Calculated properties

Compound; Space group; System; Theory; Remark; net magnetization [Bohr magnetons per atom]; experiment
Al₂CuNi; P4/mmm; lattice fixed to that of NiPtAl₂; r2SCAN meta-GGA; -; 0.00; -
MoVSSe₃; P3m1; -; rev-vdW-DF2; -; 0.15; -
MgCoHf₄; P4/mmm; -; optPBE-vdW; -; 0.07; -
CeRbS₂; R-3m; +1.2% [1-100] uniaxial strain; r2SCAN meta-GGA; -; 0.25; -
FeReB₂; Amm2; -; HSEsol; -; 0.75; -
V₃TaS₄Se₄; P3m1; -; rVV10+SOC; -; 0.24; -
Co₈RhNi; P4/m; -; r2SCAN meta-GGA; -; 1.67; -
PtRh₂Co; I-4m2; lattice fixed to that of RuRh₂Pt; PBEsol+SOC; -; 0.63; -
RuLi₂Br₆; R-3; -; PBEsol+SOC; -; 0.22; -
GdSeF; P4/nmm; lattice fixed to that of GdSF; r2SCAN+SOC; -; 2.33; -
Cd2Mn3SSe4; R3m; on the lattice of Cd2Zn3SSe4; r2SCAN+rVV10; -; 1.50; -
Pd₂Co₃La; Cmmm; -3% [010] uniaxial strain; r2SCAN+SOC; -; 0.84; -
Pt₃Co; C2/m; biaxially strained by +3.6% in the (001) plane, cell otherwise fixed; PBEsol+SOC; -; 0.71; unstrained Co0.25Pt0.75 (Pm-3m): saturation moment per atom = 0.7 μB
ordered FeCo₂Al₀.₅Ga₀.₅C; I4/mmm; -; HSE06 hybrid DFT; -; 1.19; -
Au₂TiSc; P4/mmm; -; DFT-LDA; -; 0.19; -
CuBa₂SeO₆; Fm-3m; -; GGA-PBEsol; -; 0.10; -
CeSH; P6₃/mmc; -; PBEsol+SOC; -; 0.30; -
CrV₂S₆; P-31m; -; r2SCAN+rVV10; -; 0.45; -
Al₄Fe₅Si; P4/mmm; +1.5% (110) biaxial strain; optB86b-vdW; -; 0.25; -
CuAl2-type Fe₂B; -; pressurized to 4 GPa; HSE06 hybrid DFT; -; 1.69; Fe2B (CuAl2 type, I4/mcm) at ambient pressure: saturation moment per atom = 1.27 μB
VPd2Al; Fm-3m; on the lattice of VNi2Al; HSE06 hybrid DFT; -; 0.59; -
Bi₂Mn₂Ba; I4/mmm; pressurized to 2 GPa; BEEF-vdW; -; 0.00; -
CrCoCu₂O₄; C2/m; -2.4% (001) biaxial strain; HSE06 hybrid DFT; -; 0.00; -
SnMnLi₂Se₄; I-4; +3% (001) biaxial strain; PBEsol+U+SOC; -; 0.00; -
NiPtCoMn; Pmmm; +1.5% (001) biaxial strain; r2SCAN+rVV10; -; 1.73; -
ordered VTe₁.₇₅Se₀.₂₅; P3m1; -; HSE06+D3(BJ); -; 0.46; -
MgTi2Au3; P4/mmm; -; GGA-PBEsol; doubtful; 0.21; -
MgFeO2; P4/mmm; -; r2SCAN+rVV10; doubtful: the run may have ended in a false, metastable or unconverged electronic or spin state; 1.00; -
RhCu; Pm-3m; -; TPSS; -; 0.51; -
In₄Ni₃Co; Im-3m; -; HSE06 hybrid DFT; -; 0.22; -
Bi₂CuRuO₆; R3; pressurized to 4 GPa; optPBE-vdW; not the ground state; 0.28; -
NiNb2O6; C2/m; -; LC-ωPBE; -; 0.22; -